First-principles data

compound & symmetry & case & experimental value & theory & remark & cell volume per atom [Å³ per atom] \\
\hline
MoSi$_7$C$_8$ & R3m & - & - & r2SCAN & - & 10.6 \\
MgZnO$_2$ & R$\bar{3}$m & - & - & revPBE & - & 10.1 \\
chromium(VI) oxide & Ama2 & +0.8% biaxial strain in the (010) plane & unstrained CrO3 (Ama2): volume 14.71 Å³/atom (diffraction) & PBE+D3(BJ) & - & 14.7 \\
Pb2ScTaO6 & P4/mmm & - & - & LDA & - & 13.0 \\
Ba2FeTaO6 & P4/mmm & - & - & PBE & not the ground state & 13.8 \\
HfMoO5 & Pm & +1.5% biaxial strain in the (001) plane & - & PET-OMat-S+D3(BJ) (machine-learned potential) & - & 13.9 \\
zinc-blende copper iodide & - & - & volume 29.08 Å³/atom (diffraction) & SevenNet-0+D3(BJ) (machine-learned potential) & - & 26.4 \\
Ti$_6$GaAs & P$\bar{6}$m2 & - & - & PBEsol & - & 15.5 \\